AlB2-type TaB2 (space group P6/mmm, #191) / PET-MAD-S 1.6 (machine-learned potential) / shear modulus (Hill average): 200.2 GPa / Young's modulus (Hill average): 474.2 GPa / elastic constant C11: 501.5 GPa / elastic constant C12: 106.2 GPa / elastic constant C13: 158.8 GPa / elastic constant C33: 405.2 GPa [observed: shear modulus = 228 GPa (powder), Young's modulus = 550 GPa]
GaBAs2 (space group P-4m2, #115), biaxial ε_∥ = -2%, (001) plane / MS2 / volume: 17 Å³/atom
ordered Hg0.5Zn0.5Se (space group P3m1, #156) / DFT (LDA) / volume: 25 Å³/atom
Ti3CN2 (space group I4/mmm, #139) / WC / density of states within about 0.2 eV of the Fermi level: 0.346 states/eV per atom